DFT results

Task: estimate the r2SCAN result for Sc3BeC4 [Immm].
Answer: volume per atom 11 Å³/atom

Q: What does r2SCAN+rVV10 give for CsMgInSb2 [I-4m2, No. 119]?
A: The volume per atom is 34 Å³/atom.

Task: estimate the r2SCAN result for Rb2Te3 [Cmc21, No. 36].
Answer: volume per atom 42 Å³/atom
In the lab, Rb2Te3 (Pnma) shows a volume of 40.83 Å³/atom (diffraction).

Q: What does r2SCAN give for YPd2As2 [I4/mmm]?
A: The volume per atom is 19 Å³/atom.

Q: What does r2SCAN+rVV10 give for MgHgCd2Te4 [C2, No. 5]?
A: The volume per atom is 32 Å³/atom.

Q: What does r2SCAN give for Ac2Th2O6Te [P4/nmm, No. 129]?
A: The volume per atom is 19 Å³/atom.

Task: estimate the r2SCAN+rVV10 result for GeTe [Pmc21].
Answer: volume per atom 27 Å³/atom
In experiments on GeTe (Fm-3m), the volume is 27.16 Å³/atom (diffraction).

Q: What does r2SCAN give for SrCaLaN2 [P3m1, No. 156]?
A: The volume per atom is 24 Å³/atom.

Q: What does r2SCAN give for NbIrB [Pnma, No. 62]?
A: The volume per atom is 13 Å³/atom.

Q: What does r2SCAN+rVV10 give for SrGa2As2 [R-3m]?
A: The volume per atom is 24 Å³/atom.

Task: estimate the PBEsol result for Li3BiBrCl5 [P1, No. 1].
Answer: volume per atom 22 Å³/atom

Task: estimate the r2SCAN+rVV10 result for Li2HfCl6 (lithium hafnium chloride) [C2/m, No. 12].
Answer: volume per atom 22 Å³/atom

Q: What does r2SCAN give for RbCaRhH6 [F-43m, No. 216]?
A: The volume per atom is 14 Å³/atom.

Q: What does r2SCAN+rVV10 give for K3Tl3As2 [R32]?
A: The volume per atom is 37 Å³/atom.

Q: What does PBEsol give for CsCdSb(SO4)3 [P63]?
A: The volume per atom is 17 Å³/atom.

Task: estimate the r2SCAN+rVV10 result for ZnIBr [P3m1, No. 156].
Answer: volume per atom 32 Å³/atom

Q: What does r2SCAN+rVV10 give for KNa2BAs2 [I4/mmm, No. 139]?
A: The volume per atom is 27 Å³/atom.

Task: estimate the r2SCAN result for TiWTc2 [I4/mmm, No. 139].
Answer: volume per atom 15 Å³/atom

Q: What does r2SCAN+rVV10 give for SnS2 [R-3m]?
A: The volume per atom is 23 Å³/atom.

Task: estimate the PBEsol result for NbN [R-3m].
Answer: volume per atom 10 Å³/atom
Experimentally, NbN (Fm-3m) has a volume of 10.57 Å³/atom (diffraction).

Q: What does r2SCAN give for TlCdAsTe3 [R3m, No. 160]?
A: The volume per atom is 33 Å³/atom.

Task: estimate the PBEsol result for cubic Ti3Sb.
Answer: volume per atom 17 Å³/atom
Measurements on it find a volume of 17.76 Å³/atom (diffraction).

Task: estimate the r2SCAN result for La2YAl [Cmcm, No. 63].
Answer: volume per atom 30 Å³/atom

Q: What does r2SCAN give for K3Pb3BiO6 [R3]?
A: The volume per atom is 23 Å³/atom.

Q: What does r2SCAN give for TbTl7 [Fm-3m]?
A: The volume per atom is 28 Å³/atom.

Task: estimate the r2SCAN+rVV10 result for KLiSe3 [Cmc21, No. 36].
Answer: volume per atom 25 Å³/atom

Task: estimate the r2SCAN+rVV10 result for PbSb2O6-type calcium metaantimonate [P-31m, No. 162].
Answer: volume per atom 13 Å³/atom
When CaSb2O6 (P-31m) is measured, the volume is 13.27 Å³/atom (294 K, diffraction).

Task: estimate the r2SCANh result for Na2TlIrF6 [R3].
Answer: volume per atom 15 Å³/atom

Q: What does r2SCAN give for Li3VO3 [R3m, No. 160]?
A: The volume per atom is 9 Å³/atom.

Task: estimate the r2SCAN+rVV10 result for CuPtAsS2 [Cmc21, No. 36].
Answer: volume per atom 17 Å³/atom
Experimentally, it has a volume of 17.45 Å³/atom (diffraction).

Task: estimate the r2SCAN result for A15 Mo3Al [Pm-3n].
Answer: volume per atom 15 Å³/atom

Task: estimate the r2SCAN result for LiPdPtZn [F-43m, No. 216].
Answer: volume per atom 13 Å³/atom